PET-OMAD-S (machine-learned potential) predicts that V2Ru3Zn (P4/mmm) (-2.4% uniaxial strain along [001]) has a volume of 13 Å³/atom.
r2SCAN+SOC gives BaSrF2 (R-3m) a volume of 28 Å³/atom.
HSE predicts that RbCu4P3 (R-3m) has a volume of 18 Å³/atom.
HSE gives LaYO₂H₂ (No. 115) (superlattice, 2/2 stacking) a volume of 14 Å³/atom.
r²SCAN predicts that delafossite CuInO₂ has a volume of 14 Å³/atom. Measurements on CuInO2 (R-3m) find a volume of 13.60 Å³/atom (diffraction).
r²SCAN gives LuNbO₄ (No. 125) a volume of 12 Å³/atom.
GGA-PBEsol gives KHg₂AlS₄ (No. 23) (under 1.5 GPa) a volume of 24 Å³/atom.
PET-MAD-S 1.6 (machine-learned potential) gives In₄N₃Sb (No. 25) a volume of 19 Å³/atom.
LDA predicts that In₂AlP₂As (No. 119) (biaxially strained by +1.6% in the (001) plane) has a volume of 24 Å³/atom.
rVV10 gives HfZr₂Se₅S (No. 8) a volume of 26 Å³/atom.
HSE06+D3(BJ) predicts that ordered In₀.₅Ga₀.₅Te (No. 160) has a volume of 31 Å³/atom.
BEEF-vdW gives TiNbMoRu (No. 216) a volume of 16 Å³/atom.
rVV10 gives GaSnSbTe₄ (No. 160) a volume of 32 Å³/atom.
GGA-PBEsol predicts that Ag₂TlGaSSe₃ (No. 1) has a volume of 25 Å³/atom.
LDA predicts that KNaLiSb (No. 160) has a volume of 30 Å³/atom.
PET-OMAD-S (machine-learned potential) predicts that Al2ScPd3 (P4/mmm) has a volume of 15 Å³/atom.